First-principles data

copper metasilicate in Pmma; r²SCAN+U+rVV10; volume: 12.6 Å³/atom; vs measured: CuSiO3 (R-3): volume = 15.50 Å³/atom (diffraction)
Sr10PbBi4HfO24 in P-1; r2SCAN; volume: 15.1 Å³/atom
La4Y2O9 in C2/m; r2SCAN; volume: 15.9 Å³/atom
In2AlP3 in Cc; HSE06; volume: 23.8 Å³/atom
LiBe6I13 in R-3; r²SCAN+rVV10; volume: 31.3 Å³/atom
Bi2Hf24Zr11Ge11O96 in C2; r2SCAN; volume: 11.0 Å³/atom
LiSr4BiTe3 in Pmmn; r2SCAN; volume: 35.2 Å³/atom
MgSeO3·2H2O in P21/c; r2SCAN; volume: 9.7 Å³/atom